First-principles data

In the lab, GaN (P63mc) at ambient pressure shows a band gap of 3.5 eV (bulk). GW (G₀W₀@PBE) predicts that GaN (space group P63/mmc) (at 3 GPa) has a calculated smallest direct gap of 2.845 eV. HSE06 hybrid DFT gives As1 Hf1 I1 (space group #156) (+2% (0001) biaxial strain) (remark: doubtful: the step to a band edge, which was taken from another method's bands, may not hold here) a calculated smallest direct gap of 2.489 eV. Measurements on S3 Sb2 (Pnma) find a smallest direct gap of 1.72 eV (single crystal, direct, optical absorption). PBE+D3(BJ) gives S3 Sb2 (space group #12) a calculated smallest direct gap of 0.820 eV. PBE0@PBE predicts that Al6P5As (space group P-4m2) has a calculated smallest direct gap of 2.843 eV. HSE06 hybrid DFT predicts that ordered Na$_{0.25}$Li$_{0.75}$H$_{2}$N (space group #5) (at p = 4.5 GPa) has a calculated smallest direct gap of 4.926 eV. DFT-LDA gives hexagonal Y$_{2}$O$_{2}$S (+1% (11$\bar{2}$0) biaxial strain) a calculated smallest direct gap of 3.037 eV. PBE0@PBE gives InGaSSe (space group P3m1) (+1.2% biaxial strain in the (0001) plane) a calculated smallest direct gap of 1.655 eV. HSE06 hybrid DFT predicts that Bi1 Na1 O2 (space group #166) has a calculated smallest direct gap of 2.582 eV. Experimentally, HfO2 (monoclinic, P21/c) has a smallest direct gap of 5.61 eV (powder, 300 K, diffuse reflectance). r²SCANh predicts that HfO2 (space group Pca21) has a calculated smallest direct gap of 6.001 eV. mBJ gives As1 Rb1 (space group #19) (at p = 3 GPa) a calculated smallest direct gap of 1.457 eV. When LiBr (Fm-3m) is measured, the band gap is 7.6 eV. GW (G₀W₀@PBE) gives B1 LiBr a calculated smallest direct gap of 7.113 eV. rVV10 gives tetragonal perovskite PbTiO$_{3}$ a calculated smallest direct gap of 2.631 eV. GW (G₀W₀@PBE) predicts that K1 Li1 O1 S1 (space group #156) has a calculated smallest direct gap of 2.739 eV. Experimentally, PbSe (Fm-3m) has a smallest direct gap of 0.29 eV (rocksalt, 300 K). vdW-DF2 predicts that rock-salt PbSe (space group Fm-3m) has a calculated smallest direct gap of 0.789 eV. Experiment gives ZrO2 (monoclinic, P21/c) at ambient pressure a smallest direct gap of 5.3 eV (electron energy loss spectroscopy). HSE06@PBE predicts that cubic ZrO$_{2}$ (at p = 6 GPa) has a calculated smallest direct gap of 5.688 eV. GW (G₀W₀@PBE) predicts that half-Heusler TaFeSb (+0.5% (001) biaxial strain) has a calculated smallest direct gap of 1.028 eV.